PdSc2Zn5 (P2_1/m), substitutional Y impurity at the Sc site (Y_Sc) (10-fold site), 1 in 8 by r2SCAN meta-GGA → substitution energy 0.09 eV
Co4Rh (I4/mmm) by DFT-LDA → density of states within about 0.2 eV of the Fermi level 1.489 states/eV per atom, spin polarisation near the Fermi level -25.87 %, largest spin moment on one atom 1.582 μB
L12 AgPt3 (Pm-3m), substitutional Pb impurity at the Ag site (Pb_Ag), 1 in 8 by r2SCAN meta-GGA → lattice constant a 3.987 Å, mean distance from the doped site to its 12 nearest neighbours 2.852 Å, change in volume per atom 1.210 %
Pd5V2(001) (C2/c), 3.5 Å film by TASK → density of states within about 0.2 eV of the Fermi level 0.741 states/eV per atom, spin polarisation near the Fermi level 79.37 %, largest spin moment on one atom 2.550 μB
O6OsSr2 (P-3), neutral O self-interstitial (O_i), 27-atom cell, from the pure elements by TM (remark: doubtful: it includes the strain energy of another functional's geometry) → defect formation energy 1.24 eV
Ba3Pd2Pt7 (C2/m) by r2SCAN+SOC → density of states within about 0.4 eV of the Fermi level 0.512 states/eV per atom
GaOSc3 (Pmmm) by BEEF-vdW → volume 17.1 Å³ per atom
BaGa2Pd3 (P6/mmm), neutral Ga-site vacancy (V_Ga), 36-atom cell, from the pure elements by r2SCAN meta-GGA → defect formation energy 1.65 eV
AlIrMo5Ru (Pmm2), neutral Ir antisite on the Ru site (Ir_Ru), 32-atom cell by HISS → density of states within about 0.4 eV of the Fermi level 0.395 states/eV per atom
ReSTe (F-43m), substitutional Ge impurity at the Re site (Ge_Re), 1 in 16 by r2SCAN meta-GGA (remark: doubtful: the moment doesn't fit the electron count, so bands are partly filled on this k-mesh) → computed gap between filled and empty levels 0.000 eV
Bi2Sb2SeTe5 (Imm2) by SevenNet-0 (machine-learned potential) → highest zone-centre vibration of the computed cell 124.2 cm⁻¹
niobium indium carbide MAX phase, neutral C-site vacancy (V_C), 32-atom cell, from the pure elements by DFT (PBEsol) → defect formation energy 2.71 eV
MoPd2Au2 (P-3m1) by DFT (PBEsol) → bulk modulus 199 GPa
silver gallium disulfide (P3m1) by DFT (PBEsol) → volume 18.5 Å³ per atom [observed: AgGaS2 (I-42d): volume = 21.15 Å³/atom (diffraction)]
SrSnO3 (Imma), Ce substituting for Sr, 25% Ce by mBEEF (remark: doubtful: the moment doesn't fit the electron count, so bands are partly filled on this k-mesh) → net spin moment of the cell 1.208 μB, largest spin moment on one atom 1.095 μB
Heusler Au2GdIn(110), 7.3 Å film by DFT (PBEsol) → mean distance to the nearest neighbour 2.953 Å, distance between the film's outermost nuclei 4.904 Å, shortest distance between two atoms 2.946 Å
Sr2Pt2Pd2P3 (I-4m2), (100) surface, 6.3 Å film by r2SCAN meta-GGA → work function 3.97 eV
BaKO6Ta2 (I4/mmm), substitutional C impurity at the O site (C_O), 1 in 18 by MACE-MPA-0 (machine-learned potential) → substitution energy 5.91 eV
Ge2Mn3Sn (P6/mmm), substitutional Cd impurity at the Sn site (Cd_Sn), 1 in 6 by DFT-LDA (remark: doubtful: it includes the strain energy of another functional's geometry) → substitution energy 1.81 eV
RuV15 (Pm-3m), neutral vanadium-site vacancy (v_V) (site 4 of 4), 32-atom cell, Ru-rich by vdW-DF2 (remark: doubtful: it includes the strain energy of another functional's geometry) → defect formation energy 1.75 eV
Ga5RuSc (P4/mmm), substitutional Lu impurity at the Sc site (Lu_Sc), 1 in 4 by r2SCAN+SOC → density of states within about 0.4 eV of the Fermi level 0.344 states/eV per atom
CaSr4Zn (P4/mmm) by PET-MAD-S 1.6 (machine-learned potential) → elastic constant C44 12.75 GPa, Poisson's ratio (Hill average) 0.188, longitudinal speed of sound in a polycrystal 3.190 km/s, transverse speed of sound in a polycrystal 1.977 km/s, elastic Debye temperature 183.3 K
Cu2In2Sb(100) (C2/m), 12.8 Å film by HSE06 hybrid DFT (remark: doubtful: it includes the strain energy of another functional's geometry) → surface energy 0.48 J/m²
MgAgBi (P4/nmm) by DFT (PBEsol) → volume 23.1 Å³ per atom
gallium(I) tetrachloroaluminate(001) (P2_1/c), 14.1 Å film by r2SCAN meta-GGA → ionization potential 7.48 eV
Ba2O6SnZr (Fm-3m), substitutional Se impurity at the O site (Se_O), 1 in 24 by WC → computed widest gap near the Fermi level 2.982 eV, computed gap between filled and empty levels 2.982 eV [observed: undoped BaZr0.5Sn0.5O3 (alloy, Pm-3m): band gap = 4.2 eV (UV-vis diffuse reflectance at room temperature)]
Ba2YAg3Bi4 (P-4m2) by HSE03 → density of states within about 0.4 eV of the Fermi level 0.368 states/eV per atom
CaS5Sn2 (P-1) by HISS → computed band gap 2.12 eV
Mg5P8 (C2/m) by LAK → computed widest gap near the Fermi level 1.111 eV, computed gap between filled and empty levels 1.111 eV
Zn3GeTe2F6 (C2), Bi substituting for Te, 12.5% Bi by r2SCAN meta-GGA → computed widest gap near the Fermi level 1.014 eV, computed gap between filled and empty levels 0.467 eV
Au5CuBi (P4/mmm), Ge substituting for Bi, 1 in 4 by r2SCAN meta-GGA → substitution energy 0.66 eV
Cd2MgSTe2(010) (Cm), 8.8 Å film by r2SCAN meta-GGA → ionization potential 5.99 eV